Calculations on Cs2FO3Sb (I4mm) with r2SCAN meta-GGA yield a static dielectric constant ε0 of 9.6. With r2SCAN meta-GGA, we obtain for GaIn2N4Sc (Cm) (+2% biaxial (100) strain at constant perpendicular cell length) (remark: without LO-TO splitting) an ω_max(Γ) of 590 cm⁻¹. Calculations on AgCl2Li (P-4m2) with AM05 yield a lowest Γ-point phonon frequency excluding acoustic modes (imaginary reported as negative) of 55.94 cm⁻¹, a mean high-frequency relative permittivity of 3.086, an isotropically averaged refractive index n(λ → ∞) of 1.756 and an optical birefringence (extraordinary minus ordinary) of -0.011. With HSE06 hybrid DFT, we obtain for Cu2Se4SnZn (I-42m) a theoretical band gap of 0.62 eV. In experiments on Cu2Se4SnZn (kesterite, I-4), the band gap is 1.0 eV (approximate value). Calculations on Fe2MnNi3 (P2/m) with DFT-LDA yield a total magnetic moment per atom of 1.37 μB/atom. With rMS-RPBEl, we obtain for SrGaTlS4 (P4/nbm) a hole effective mass (harmonic mean over directions) of 1.186 m0. Calculations on BiOPSr4 (I4mm) with r²SCAN+D3(BJ)-ATM (remark: without LO-TO splitting) yield an ω_max(Γ) of 330 cm⁻¹. Calculations on Li2O4Pd3 (Immm) with r2SCAN meta-GGA yield a cell volume per atom of 11.1 A^3/atom. Calculations on Lu2O4S3Sc2 (Amm2) with HSE06 hybrid DFT yield a formation energy per atom of -2.94 eV per atom. Calculations on Ti2Zr4B3C (C2) (on the lattice of Hf2Zr4B3C) with DFT (PBEsol) yield a lowest Γ-point phonon frequency excluding acoustic modes (imaginary reported as negative) of 143.4 cm⁻¹. With OFR2, we obtain for BaGe3Pt (Fmm2) an electronic density of states near the Fermi level (within about 0.4 eV) of 0.332 states/eV per atom. Calculations on Ca3Se2Te (P-3m1) with DFT (PBEsol) yield a formation energy per atom of -1.90 eV per atom. Calculations on OTa (R-3m) with r2SCAN meta-GGA yield a lattice constant a of 2.803 Å, a unit-cell parameter c of 9.689 Å, a density of 14.88 g/cc and an average nearest-neighbour interatomic distance of 2.286 Å. Calculations on As7BGa5In (R3m) (uniaxially strained by -3% along [0001]) with r2SCAN meta-GGA yield a ΔE vs. the undeformed cell of 9.738 meV atom⁻¹ and a uniaxial stress (tension positive) of -4.651 GPa. With r²SCAN+rVV10, we obtain for Ag2Ni3In (R-3m) (on the lattice of Mg2Ni3In) an electronic density of states near the Fermi level (within about 0.2 eV) of 0.732 states/eV per atom. With DFT-LDA, we obtain for Ge2Si3Sn (I-4m2) (uniaxially strained by -3.6% along [001]) a ΔE vs. the undeformed cell of 8.291 meV atom⁻¹ and a uniaxial stress (tension positive) of -3.018 GPa. Calculations on Ag3Pd5 (Cmmm) (uniaxially strained by +1.6% along [010]) with AM05 yield a theoretical band gap of 0.00 eV. Calculations on HfCrC (P3m1) with HSE12 yield an electronic density of states near the Fermi level (within about 0.2 eV) of 0.246 states/eV per atom, a DOS spin polarization near EF of -68.88 % and a largest atomic spin magnetic moment of 2.603 μB. Calculations on AgInPdPt (Pmmm) with WC yield an electronic density of states near the Fermi level (within about 0.2 eV) of 0.209 states/eV per atom and a ⟨vF⟩ of 6.019 10⁵ m/s. Calculations on Li3O4Ta (C2/m) with DFT (PBEsol) yield a cell volume per atom of 9.3 A^3/atom. Experimentally, Li3O4Ta (C2/c) has a volume of 9.43 Å³/atom (293 K, diffraction). Calculations on MgCd2Cl6 (C2/m) with rVV10 yield a hole effective mass (harmonic mean over directions) of 1.695 m0, a Voigt–Reuss–Hill shear modulus of 11.30 GPa, a polycrystalline Young's modulus (Hill) of 29.39 GPa and a Poisson's ratio (Voigt–Reuss–Hill average) of 0.301. With SG4, we obtain for GeO4Sn (I-4m2) (-2.4% biaxial (001) strain at constant perpendicular cell length) a ΔE vs. the undeformed cell of 18.68 meV atom⁻¹ and an avg. in-plane stress (+ = tension) of -10.47 GPa. Calculations on AsF6Tl (R-3) (+3% biaxial (11-20) strain at constant perpendicular cell length) with PET-OMat-S (machine-learned potential) yield a ΔE vs. the undeformed cell of 2.542 meV atom⁻¹ and an avg. in-plane stress (+ = tension) of 0.755 GPa. Calculations on Zn5Cu4 (I4/mmm) (on the lattice of Au5Cu4) with MACE-MPA-0 (machine-learned potential) (remark: without LO-TO splitting) yield an ω_max(Γ) of 127 cm⁻¹.